PBEsol run on MgSc2HfN4 [P2/m], +1% uniaxial strain along [100] (remark: without LO-TO splitting) finished: maximum zone-center phonon frequency (no LO-TO splitting) = 666 cm⁻¹
PBEsol run on BaTa2O6 [P4/mmm] (remark: without LO-TO splitting) finished: maximum zone-center phonon frequency (no LO-TO splitting) = 884 cm⁻¹
vdW-DF-C09 run on Pt3Rh [Pm-3m], at 6 GPa (remark: without LO-TO splitting) finished: maximum zone-center phonon frequency (no LO-TO splitting) = 227 cm⁻¹
PET-OMat-S+D3(BJ) (machine-learned potential) run on AgAu2PS4 [I-42m] (remark: without LO-TO splitting) finished: maximum zone-center phonon frequency (no LO-TO splitting) = 444 cm⁻¹
SOGGA run on Al4PAs2Sb [R3m] (remark: without LO-TO splitting) finished: maximum zone-center phonon frequency (no LO-TO splitting) = 425 cm⁻¹
PET-OMat-S (machine-learned potential) run on NbMn [Pm-3m] (remark: without LO-TO splitting) finished: maximum zone-center phonon frequency (no LO-TO splitting) = 224 cm⁻¹
HSE06 run on ScInTe2 [P63/mmc] (remark: without LO-TO splitting) finished: maximum zone-center phonon frequency (no LO-TO splitting) = 258 cm⁻¹
r2SCAN+D3(BJ) run on TeBr3 [Cm], at 0.5 GPa (remark: without LO-TO splitting) finished: maximum zone-center phonon frequency (no LO-TO splitting) = 228 cm⁻¹
r2SCAN run on Pt3Si2 [R-3m], on the lattice of Co3Si2 (remark: without LO-TO splitting) finished: maximum zone-center phonon frequency (no LO-TO splitting) = 703 cm⁻¹
r2SCAN+D3(BJ) run on TaS2IBr [P-1] (remark: without LO-TO splitting) finished: maximum zone-center phonon frequency (no LO-TO splitting) = 585 cm⁻¹
r2SCAN+D3(BJ) run on KLiO [Cmce], +2.25% shear strain between [100] and [010] (remark: without LO-TO splitting) finished: maximum zone-center phonon frequency (no LO-TO splitting) = 699 cm⁻¹
HSE06 run on Y2ZnGeO6 [R3] (remark: without LO-TO splitting) finished: maximum zone-center phonon frequency (no LO-TO splitting) = 692 cm⁻¹
PBEsol run on Sc4TiVNi6 [C2/m] (remark: without LO-TO splitting) finished: maximum zone-center phonon frequency (no LO-TO splitting) = 280 cm⁻¹
HSE06 run on CrIn2SbO8 [Cmmm] (remark: without LO-TO splitting) finished: maximum zone-center phonon frequency (no LO-TO splitting) = 799 cm⁻¹
GAM run on Na2GeN2 [I4/mmm] (remark: without LO-TO splitting) finished: maximum zone-center phonon frequency (no LO-TO splitting) = 921 cm⁻¹
PBEsol run on Li2BaSe2 [P-3m1], on the lattice of Li2BaS2 (remark: without LO-TO splitting) finished: maximum zone-center phonon frequency (no LO-TO splitting) = 419 cm⁻¹
PET-OMat-S (machine-learned potential) run on Zr2Co2Au [Immm] (remark: without LO-TO splitting) finished: maximum zone-center phonon frequency (no LO-TO splitting) = 270 cm⁻¹
r2SCAN run on SrAl4O7 [C2/c], -1% biaxial strain in the (001) plane (remark: without LO-TO splitting) finished: maximum zone-center phonon frequency (no LO-TO splitting) = 976 cm⁻¹
r2SCAN run on NbFe2In [Fm-3m], +2% biaxial strain in the (110) plane (remark: without LO-TO splitting) finished: maximum zone-center phonon frequency (no LO-TO splitting) = 261 cm⁻¹
r2SCAN run on Al4N3As [Pmm2] (remark: without LO-TO splitting) finished: maximum zone-center phonon frequency (no LO-TO splitting) = 682 cm⁻¹
GFN1-xTB (tight binding) run on InGa3P3Sb [R3m] (remark: without LO-TO splitting) finished: maximum zone-center phonon frequency (no LO-TO splitting) = 355 cm⁻¹
PET-OMAD-S (machine-learned potential) run on ScZr2Mg [I-4m2] (remark: without LO-TO splitting) finished: maximum zone-center phonon frequency (no LO-TO splitting) = 263 cm⁻¹
PBEsol run on CdZrF6 [Fm-3m], at 16 GPa (remark: without LO-TO splitting) finished: maximum zone-center phonon frequency (no LO-TO splitting) = 788 cm⁻¹
EAM (force field) run on Fe2Ni3Au [P4/mmm], on the lattice of Fe2Ni3Cu (remark: without LO-TO splitting) finished: maximum zone-center phonon frequency (no LO-TO splitting) = 329 cm⁻¹
rev-vdW-DF2 run on gamma-GaSe (remark: without LO-TO splitting) finished: maximum zone-center phonon frequency (no LO-TO splitting) = 297 cm⁻¹; vs measured: highest zone-centre phonon 307.4 cm⁻¹ (γ, single crystal, 298 K, A1 mode, Raman scattering)
HSE06 run on MoW3 [Immm], +1% biaxial strain in the (010) plane (remark: without LO-TO splitting) finished: maximum zone-center phonon frequency (no LO-TO splitting) = 262 cm⁻¹
HSE06 run on V2Rh [Fd-3m], on the lattice of Fe2Rh (remark: without LO-TO splitting) finished: maximum zone-center phonon frequency (no LO-TO splitting) = 486 cm⁻¹
rVV10 run on PbS2 [R-3m], on the lattice of SnS2 (remark: without LO-TO splitting) finished: maximum zone-center phonon frequency (no LO-TO splitting) = 272 cm⁻¹
r2SCAN run on TaMo [Fd-3m] (remark: without LO-TO splitting) finished: maximum zone-center phonon frequency (no LO-TO splitting) = 229 cm⁻¹
PET-OMAD-S (machine-learned potential) run on NbP2 [C2/m] (remark: without LO-TO splitting) finished: maximum zone-center phonon frequency (no LO-TO splitting) = 397 cm⁻¹
r2SCAN run on ullmannite-type IrBiTe (remark: without LO-TO splitting) finished: maximum zone-center phonon frequency (no LO-TO splitting) = 183 cm⁻¹
MACE-MPA-0 (machine-learned potential) run on zinc-blende CdTe [F-43m], +1.6% uniaxial strain along [110] (remark: without LO-TO splitting) finished: maximum zone-center phonon frequency (no LO-TO splitting) = 124 cm⁻¹; vs measured: unstrained CdTe (F-43m): highest zone-centre phonon 141 cm⁻¹ (Raman scattering)